Computed values

indium bismuth oxide (InBiO2) [P63/mmc] (-3.6% (11-20) biaxial strain) was studied in BEEF-vdW, where its lowest optical phonon at the zone centre (negative if imaginary) equals 27.86 cm⁻¹.
Ga3Al2N5 [I-4m2] was studied in PET-OMat-S (machine-learned potential), where its volume equals 11.3 Å³ per atom.
Within r²SCAN, intermetallic PtRhCuAl [P42/mmc] is found to have a formation energy of -0.67 eV per atom.
Within GGA-PBEsol, Ba2IrCu [R3m] (-0.75% biaxial strain in the (0001) plane) is found to have a volume of 33.1 Å³ per atom.
ruthenium palladium oxide (RuPdO2) [R-3m] was studied in r²SCAN, where its volume equals 11.5 Å³ per atom.
magnesium calcium oxide (MgCaO2) [R-3m] (ε_biax = -2.4% in the (0001) plane, all other strains zero) was studied in r2SCAN+D3(BJ) (remark: without LO-TO splitting), where its highest zone-center phonon frequency equals 568 cm⁻¹.
ordered ScAl0.5Ga0.5 [Amm2] was studied in r²SCAN, where its volume equals 19.9 Å³ per atom.
Within GGA-PBEsol, intermetallic TaPt2 [Cmcm] (+1.5% [100] uniaxial strain) is found to have a volume of 15.9 Å³ per atom. Measurements on unstrained TaPt2 (Cmcm) find a volume of 15.90 Å³/atom (diffraction).
Within MACE-MPA-0 (machine-learned potential), barium strontium zirconium oxide (Ba2SrZr3O9) [P63/mmc] is found to have a highest zone-centre vibration of the computed cell of 806.3 cm⁻¹.
Within r2SCAN+rVV10, intermetallic Ni2CoIn3 [Cmmm] is found to have a formation energy of -0.09 eV per atom.
MgCd2SSe2 [Immm] was studied in optB88-vdW (remark: doubtful: the gap is so narrow that the bands may be crossed or inverted), where its calculated band gap equals 0.14 eV.
Within HSE, Mg2Pb4TeSSe4 [C2/m] is found to have a mean electron effective mass of 0.21 electron masses.